| Formula | Symmetry | Case | Method | Remark | Result | expt. |
|---|---|---|---|---|---|---|
| Ca₂NiMoO₆ | Fm-3m | - | PBE+U | - | computed band gap 1.56 eV | - |
| ordered InAs₀.₂₅P₀.₇₅ | Cm | ordered, space group Cm, 46% unlike pairs | GFN1-xTB (tight binding) | - | energy relative to the Cm order with 42% unlike pairs -1.679 meV/atom | - |
| ordered AlP₀.₅As₀.₅ | P3m1 | (0001) in-plane biaxial strain of +0.75% | MACE-MPA-0+D3(BJ) (machine-learned potential) | - | energy relative to the unstrained cell 1.360 meV/atom; mean in-plane stress, positive in tension 1.347 GPa | - |
| Cu3Au-type Pt₃Mn | - | - | PET-OMat-S (machine-learned potential) | - | volume 15.1 Å³/atom | volume 14.83 Å³/atom (diffraction) |
| MoWS4 | P-6m2 | +2% biaxial strain in the (0001) plane, other dimensions held | optB88-vdW | - | lowest optical phonon at the zone centre (negative if imaginary) 26.74 cm⁻¹ | - |
| InGa₂P₃ | P3m1 | (11-20) in-plane biaxial strain of -2.4% | PBE | - | computed smallest direct gap 0.857 eV | - |
| AgBSi | P6₃/mmc | - | PBEsol | - | lattice constant a 3.426 Å; lattice constant c 8.079 Å; density 5.935 g/cm³; mean distance to the nearest neighbour 2.261 Å | - |
| V₂O₅ | I4/mmm | - | PBE | - | density of states within about 0.2 eV of the Fermi level 0.307 states/eV per atom | - |
| BaS | Fm-3m | on the lattice of PbS | PBEsol | - | bulk modulus 106 GPa | unstrained BaS (6-coordinated): bulk modulus 55.1 GPa |
| Tl₂Cu₂Cl₃Br₃ | Cm | - | LDA | - | formation energy -0.98 eV/atom | - |
| TlGaAl₂Sb₄ | P-4m2 | - | PBE | - | bulk modulus 42 GPa | - |
| HfZrTiSe₆ | P3m1 | - | SCAN | doubtful: it includes the strain energy of another functional's geometry | formation energy -1.03 eV/atom | - |
| InGaAl₂AsSb₃ | Pm | uniaxial strain ∥ [010]: +2% | r²SCAN | - | lattice constant a 7.100 Å; lattice constant b 4.408 Å; lattice constant c 7.463 Å; density 4.825 g/cm³; mean distance to the nearest neighbour 2.608 Å; shortest distance from As to its first shell of neighbours 2.509 Å | - |
| GeBi2S2Te2 | - | sheet, +3.2% uniaxial strain in its plane, at right angles to a shortest lattice vector, other dimensions held | PBE | - | energy relative to the unstrained cell 4.658 meV/atom; uniaxial stress, positive in tension 2.176 N/m | - |
| PbTiSe₃ | - | 2D sheet | LDA | - | density of states within about 0.2 eV of the Fermi level 0.384 states/eV per atom | - |
| PbFCl-type SrFBr | - | uniaxial strain ∥ [110]: -2% | HSE06 | - | computed smallest direct gap 6.312 eV | - |
| ordered Sc₀.₇₅In₀.₂₅N | C2/m | - | PBEsol | without LO-TO splitting | highest zone-center phonon frequency 612 cm-1 | - |
| MnTiO₃-II | - | - | TPSS | - | net magnetic moment 0.00 μB/atom | - |
| CdTe | - | +1% strain along [111], no Poisson relaxation | PBE | - | computed smallest direct gap 0.540 eV | unstrained CdTe (zincblende, F-43m): band gap 1.56 eV (300 K) |
| YGa2BN4 | Pm | - | PET-OMAD-S (machine-learned potential) | - | formation energy -0.73 eV/atom | - |
| SnPtSe₄ | P-3m1 | - | LDA | doubtful: it includes the strain energy of another functional's geometry | formation energy -0.35 eV/atom | - |
| low quartz (SiO₂) | - | (0001) in-plane biaxial strain of -1% | LAK | - | volume 12.3 Å³/atom | unstrained SiO2 (P3121): volume 12.58 Å³/atom (diffraction) |
| ordered Hf₀.₅Zr₀.₅N | P-6m2 | (0001) in-plane biaxial strain of -1.6% | TPSS | - | density of states within about 0.2 eV of the Fermi level 0.266 states/eV per atom | - |
| Zr₂Nb₃C₂N₃ | Cm | uniaxial strain ∥ [100]: +4.5% | PBEsol | - | lattice constant a 10.97 Å; lattice constant b 3.151 Å; lattice constant c 7.764 Å; density 7.594 g/cm³; mean distance to the nearest neighbour 2.208 Å; shortest distance from C to its first shell of neighbours 2.162 Å | - |
| TaW2MoS8 | Pmm2 | +6.75% shear strain between [100] and [001] | PBE+D3(BJ) | - | density of states within about 0.4 eV of the Fermi level 0.223 states/eV per atom; energy relative to the unstrained cell 22.02 meV/atom; shear stress 5.914 GPa | - |
| MnCoSeTe | P3m1 | - | PBEsol | - | density of states within about 0.2 eV of the Fermi level 0.830 states/eV per atom; mean Fermi velocity 3.049 10⁵ m/s; spin polarisation near the Fermi level -9.93 %; largest spin moment on one atom 3.332 μB | - |
| WMoS₂Se₂ | - | 2D sheet, isotropic in-plane strain of +0.8% | GFN1-xTB (tight binding) | - | energy relative to the unstrained cell 1.416 meV/atom; mean in-plane stress, positive in tension 0.891 N/m | - |
| YScSi2O7 | C2 | -1.5% biaxial strain in the (001) plane | PBE | - | volume 12.3 Å³/atom | - |
| CaAg₂GeO₄ | I-42m | uniaxial strain ∥ [100]: +1.6% | PBEsol | - | lattice constant c 9.771 Å; density 5.412 g/cm³; mean distance to the nearest neighbour 1.965 Å; shortest distance from Ge to its first shell of neighbours 1.772 Å; longest distance from Ge to its first shell of neighbours 1.772 Å; mean transverse strain -0.732 % | - |
| Pd6Ge2Si | P-6 | - | PBEsol | - | density of states within about 0.2 eV of the Fermi level 0.210 states/eV per atom; shear modulus (Hill average) 47.38 GPa; Young's modulus (Hill average) 130.6 GPa; elastic constant C11 243.0 GPa; elastic constant C12 153.9 GPa; elastic constant C13 166.4 GPa | - |
| BiSbSe₂Te | - | 2D sheet, isotropic in-plane strain of -1% | PBEsol | - | computed band gap 0.89 eV | - |
| α-Al₂O₃ | - | at 10 GPa | PET-MAD-S 1.6 (machine-learned potential) | - | lowest optical phonon at the zone centre (negative if imaginary) 326.2 cm⁻¹ | - |